Relaxed structures from a DFT study of Mg on Al's site in Al2O3 (R-3c)

They can include metastable forms and reference structures, such as a clean host or a free molecule. Learned potentials proposed many of the starting structures, and made any amorphous part.

A periodic cell (Al31MgO48, charge +3), relaxed in HSE06 with forces of up to 0.27 eV/Å left:
80
Lattice="-4.7595 -8.2436 0 -9.5189 0 0 -4.7595 -2.7479 -8.6638" pbc="T T T"
Al -9.628 -8.121 -8.511
Al -7.203 -4.136 -8.477
Al -14.256 -8.21 -8.428
Al -11.874 -4.139 -8.382
O -8.773 -9.747 -7.674
O -13.458 -9.59 -7.562
O -11.169 -8.366 -7.562
O -15.97 -8.282 -7.633
O -8.792 -6.779 -7.58
O -10.954 -5.518 -7.569
O -8.817 -4.264 -7.589
O -6.678 -2.6 -7.645
O -13.543 -6.798 -7.535
O -6.192 -5.411 -7.539
O -13.44 -4.378 -7.548
O -11.185 -2.565 -7.528
Mg -5.101 -3.101 -6.923
Al -11.878 -6.875 -6.725
Al -7.143 -6.752 -6.749
Al -9.498 -2.802 -6.739
O -8.437 -10.089 -6.438
Al -12.032 -9.6 -6.33
Al -16.291 -9.333 -6.253
Al -9.523 -5.515 -6.256
Al -14.201 -5.552 -6.2
O -12.607 -8.139 -5.386
O -7.812 -8.099 -5.41
O -15.177 -6.893 -5.399
O -10.409 -6.882 -5.385
O -12.567 -5.622 -5.36
O -7.858 -5.604 -5.416
O -10.263 -4.016 -5.414
O -8.052 -2.77 -5.408
O -14.91 -9.731 -5.335
O -10.37 -9.667 -5.266
O -5.396 -4.028 -5.271
Al -7.147 -4.147 -4.557
Al -14.221 -8.226 -4.491
Al -9.439 -8.181 -4.523
Al -11.724 -4.333 -4.402
Al -11.863 -6.951 -4.074
Al -7.087 -6.863 -4.065
Al -9.467 -2.746 -4.053
Al -4.858 -2.845 -3.892
O -3.97 -1.353 -3.365
O -3.765 -4.142 -3.26
O -11.165 -2.898 -3.288
O -10.936 -8.308 -3.24
O -6.188 -8.25 -3.233
O -13.511 -6.998 -3.219
O -8.751 -7.012 -3.236
O -11.133 -5.478 -3.166
O -6.395 -5.384 -3.231
O -8.595 -4.15 -3.245
O -6.466 -2.864 -3.208
O -8.773 -1.261 -3.199
Al -9.471 -5.521 -2.387
Al -4.742 -5.53 -2.426
Al -2.355 -1.393 -2.433
Al -7.159 -1.391 -2.345
Al -14.284 -8.256 -1.884
Al -9.515 -8.261 -1.912
Al -7.158 -4.126 -1.909
Al -11.881 -4.131 -1.836
O -7.885 -8.391 -1.148
O -10.208 -6.767 -1.09
O -5.49 -6.746 -1.065
O -12.838 -5.511 -1.05
O -8.056 -5.5 -1.074
O -10.23 -4.229 -1.057
O -5.48 -4.199 -1.12
O -7.854 -2.645 -1.07
O -3.115 -2.648 -1.087
O -10.44 -1.376 -1.051
O -5.681 -1.364 -1.069
O -12.628 -8.343 -1.025
Al -11.818 -6.863 -0.334
Al -7.179 -6.9 -0.293
Al -9.482 -2.748 -0.207
Al -4.771 -2.727 -0.234

A periodic cell (Al31MgO48, charge +1, net moment 2 μB), relaxed in DD-RSH-CAM with forces of up to 0.15 eV/Å left:
80
Lattice="-4.7595 -8.2436 0 -9.5189 0 0 -4.7595 -2.7479 -8.6638" pbc="T T T"
Al -7.206 -4.256 -8.524
Al -14.269 -8.228 -8.428
Al -9.512 -8.245 -8.404
Al -11.901 -4.123 -8.416
O -6.51 -2.723 -7.748
O -13.312 -9.636 -7.579
O -8.503 -9.536 -7.604
O -15.882 -8.312 -7.59
O -13.539 -6.775 -7.571
O -8.784 -6.744 -7.585
O -10.963 -5.497 -7.584
O -6.214 -5.492 -7.591
O -13.503 -4.303 -7.573
O -8.789 -4.243 -7.599
O -11.161 -2.628 -7.566
O -11.172 -8.387 -7.544
Mg -4.774 -2.713 -6.779
Al -11.893 -6.843 -6.74
Al -7.125 -6.839 -6.737
Al -9.497 -2.762 -6.747
Al -16.571 -9.511 -6.352
Al -9.51 -5.509 -6.262
Al -11.918 -9.494 -6.152
Al -14.264 -5.469 -6.242
O -8.01 -2.736 -5.46
O -14.97 -9.718 -5.432
O -10.285 -9.714 -5.367
O -12.651 -8.075 -5.377
O -7.847 -8.128 -5.423
O -10.447 -6.873 -5.413
O -15.2 -6.849 -5.407
O -12.605 -5.588 -5.399
O -7.864 -5.613 -5.42
O -10.214 -4.016 -5.407
O -5.473 -4.025 -5.347
O -12.64 -2.712 -5.341
Al -14.3 -8.219 -4.555
Al -9.51 -8.245 -4.583
Al -7.143 -4.142 -4.572
Al -11.815 -4.204 -4.496
Al -11.906 -6.887 -4.071
Al -7.142 -6.865 -4.093
Al -4.86 -2.781 -4.054
Al -9.507 -2.738 -4.098
O -6.219 -8.246 -3.257
O -8.797 -6.996 -3.257
O -8.6 -4.123 -3.267
O -3.829 -4.117 -3.254
O -11.168 -2.862 -3.264
O -8.797 -1.259 -3.25
O -4.028 -1.306 -3.316
O -10.981 -8.251 -3.231
O -13.562 -6.98 -3.226
O -11.164 -5.398 -3.231
O -6.424 -5.392 -3.226
O -6.449 -2.87 -3.223
Al -2.4 -1.367 -2.453
Al -9.513 -5.498 -2.409
Al -4.76 -5.491 -2.404
Al -7.16 -1.376 -2.385
Al -14.288 -8.248 -1.921
Al -9.553 -8.243 -1.936
Al -11.904 -4.129 -1.906
Al -7.152 -4.119 -1.93
O -12.638 -8.366 -1.074
O -7.904 -8.379 -1.146
O -10.247 -6.752 -1.077
O -12.833 -5.493 -1.103
O -8.083 -5.49 -1.095
O -5.503 -4.261 -1.075
O -10.245 -4.226 -1.089
O -3.142 -2.658 -1.111
O -7.871 -2.642 -1.089
O -10.464 -1.373 -1.068
O -5.694 -1.382 -1.087
O -5.512 -6.795 -1.035
Al -11.911 -6.861 -0.271
Al -7.203 -6.859 -0.304
Al -9.496 -2.752 -0.22
Al -4.802 -2.77 -0.245
